Na2TaNbO6 (space group P4/mmm) was studied in GGA-PBEsol, where its density equals 5.620 g/cm³, its mean distance to the nearest neighbour equals 2.135 Å, its lattice constant a equals 5.580 Å, its lattice constant c equals 3.946 Å and its mean distance from Na to its 12 nearest neighbours equals 2.790 Å.

An isolated sheet of SiS2 (space group P21/c) (2-layer stack) was studied in r²SCAN+rVV10, where its electron affinity equals 3.14 eV.

Within GGA-PBEsol, the BaCaZr2O6 (100) surface (space group Imm2) (t_film = 5.8 Å) is found to have a calculated smallest direct gap of 3.475 eV.

AgCu (space group P3m1) was studied in EAM (force field), where its shear modulus (Hill average) equals 46.18 GPa, its Young's modulus (Hill average) equals 124.8 GPa, its elastic constant C11 equals 224.1 GPa, its elastic constant C12 equals 124.7 GPa, its elastic constant C13 equals 89.71 GPa and its elastic constant C33 equals 204.7 GPa.

chalcopyrite ZnGeP2 was studied in GGA-PBEsol, where its volume equals 19.8 Å³ per atom. As measured, it has a volume of 20.05 Å³/atom (diffraction).

Within GGA-PBEsol, an antimony-on-selenium substitution (Sb_Se) in CdHg2SeTe2 (space group P3m1) (sublattice concentration 1/4) (remark: doubtful) is found to have a net spin moment of the cell of 0.204 μB and a largest spin moment on one atom of 0.019 μB.

A neutral Ge interstitial in Ca3Al2Ge2 (space group Immm) (35-atom cell, from the pure elements) was studied in PET-OMat-S (machine-learned potential), where its defect formation energy equals 1.01 eV.

A gallium-on-silicon substitution (Ga_Si) (site 1 of 4) in ordered Ge0.2Si0.8 (space group R-3m) (4.17% Ga substitution) was studied in GGA-PBEsol, where its lattice constant a equals 3.885 Å, its lattice constant c equals 47.62 Å, its mean distance from the doped site to its 4 nearest neighbours equals 2.416 Å and its change in volume per atom equals 0.529 %.

Within r²SCAN, Lu2TaNbO8 (space group I-4m2) is found to have an energy of mixing from LuNbO4 and LuTaO4 in the I41/amd structure of 0.064 meV/atom and a hole mass (harmonic mean over directions) of 1.533 m_e.

ordered Si0.5Ge0.5 (space group P2/m) was studied in GGA-PBE, where its lattice constant a equals 6.874 Å, its lattice constant b equals 3.971 Å and its lattice constant c equals 9.712 Å.

Within r²SCAN, the Ni3Sn4 (110) surface (space group C2/m) (t_film = 7.6 Å) is found to have a surface energy of 1.16 J/m².

Within BLYP, AuCuSn2 (space group Imm2) (remark: doubtful: it includes the strain energy of another functional's geometry) is found to have an energy of formation of 0.05 eV per atom.

A neutral tungsten monovacancy (V_W) in 2H-WS2 (+2.4% biaxial (0001) strain, 24-atom supercell, W-rich conditions) was studied in PBE+D3(BJ), where its defect formation energy equals 6.31 eV.

Within GGA-PBEsol, a hafnium-on-zirconium substitution (Hf_Zr) in ZrOs2 (space group P63/mmc) (sublattice concentration 1/12) is found to have a density of states within about 0.4 eV of the Fermi level of 0.889 states/eV per atom.

A phosphorus-on-silicon substitution (P_Si) in wurtzite SiC (doped at 1 in 18, biaxially strained by -0.75% in the (0001) plane) was studied in MACE-MPA-0+D3(BJ) (machine-learned potential), where its substitution energy equals 1.14 eV.

the KScO2 (11-20) surface (space group R-3m) (t_film = 7.9 Å) was studied in GGA-PBEsol, where its electron affinity equals 0.36 eV.

Within LDA, ordered Ge1.5Si1.5N4 (space group C2) is found to have a volume of 10.2 Å³ per atom.

Within GGA-PBE, Zr4GeC3 (space group P-43m) is found to have a density of 5.189 g/cm³, a mean distance to the nearest neighbour of 2.276 Å, a lattice constant a of 5.331 Å and a mean distance from Zr to its 4 nearest neighbours of 2.320 Å.

An isolated sheet of HfTe2 (space group P-3m1) (5-layer stack) was studied in RPBE, where its density of states within about 0.2 eV of the Fermi level equals 0.278 states/eV per atom.

The (101) surface of TlSe-type TlInTe2 (space group I4/mcm) (8.1 Å film) was studied in GGA-PBE, where its electron affinity equals 3.87 eV.

Within GGA-PBEsol, the ordered TiGe0.5Si1.5 (100) surface (space group C2) (t_film = 4.2 Å) is found to have a surface energy of 1.75 J/m².

The (110) surface of zinc-blende BP (space group F-43m) (11.2 Å film) was studied in GGA-PBE, where its ionization potential equals 5.54 eV.

Sn4GeC3 (space group P-43m) was studied in PET-OMAD-S (machine-learned potential), where its volume equals 18.7 Å³ per atom.

Within GGA-PBEsol, a slab model of the (0001) surface of Si3N4 (thickness of about 7 Å, with substitution of the outermost N by P) is found to have an electron affinity of 4.37 eV.